Computed values

GGA-PBEsol run on Ni2Ag3 [R-3m] finished: total magnetic moment per atom = 0.08 μB per atom
PET-MAD-S 1.6 (machine-learned potential) run on LaAgSi [#109], -1.2% isotropic strain within the (001) plane finished: mean atomic volume = 23.3 Å³ per atom
HSE run on Y2CoGe [Amm2] finished: calculated E_gap = 0.00 eV
rVV10 run on La2S2BrI [#25] (remark: doubtful: it relaxed to a cell whose proportions differ from the given one's by over 8%) finished: average electron effective mass = 2.68 mₑ
HSE run on SnBr2 [#12], external pressure of 2 GPa finished: calculated Eg (direct) = 2.513 eV; vs expt.: SnBr2 (Pnma) at ambient pressure: band gap 3.5 eV (single crystal, 300 K, optical absorption)
AM05 run on SnHf4O9 [#5] finished: calculated Eg (direct) = 3.612 eV
LDA run on SnBi4Se7 [#164] (remark: doubtful: the gap is so narrow that the bands may be inverted) finished: reciprocal of the direction-averaged inverse hole effective mass = 0.186 mₑ
GGA-PBEsol run on L12 MnNi3 finished: lowest Γ-point phonon frequency excluding acoustic modes (imaginary reported as negative) = 223.2 cm^-1
SevenNet-0 (machine-learned potential) run on Cu2CdSnS2Se2 [#42] finished: lowest Γ-point phonon frequency excluding acoustic modes (imaginary reported as negative) = 48.29 cm^-1
mBEEF run on AlIrF6 [#148] finished: mean atomic volume = 11.6 Å³ per atom
HSE run on KAg3ZrSe4 [#215], uniaxial strain ∥ [110]: -0.8% finished: lowest Γ-point phonon frequency excluding acoustic modes (imaginary reported as negative) = 39.09 cm^-1
MACE-MPA-0 (machine-learned potential) run on Zr2TiAg3Zn3In3 [#35] finished: mean atomic volume = 18.7 Å³ per atom
MACE-MPA-0 (machine-learned potential) run on NbIrGe [#187] finished: ΔHf = -0.51 eV atom⁻¹
SevenNet-0 (machine-learned potential) run on IrPd5As [#123] finished: compression modulus = 190 GPa
r²SCAN run on double perovskite Ca3WO6 (remark: without LO-TO splitting) finished: maximum zone-center phonon frequency (no LO-TO splitting) = 812 cm^-1; vs expt.: highest zone-centre phonon 811 cm⁻¹ (powder, Raman)
PET-OMat-S (machine-learned potential) run on La2SbTe [#123] finished: lowest Γ-point phonon frequency excluding acoustic modes (imaginary reported as negative) = 52.64 cm^-1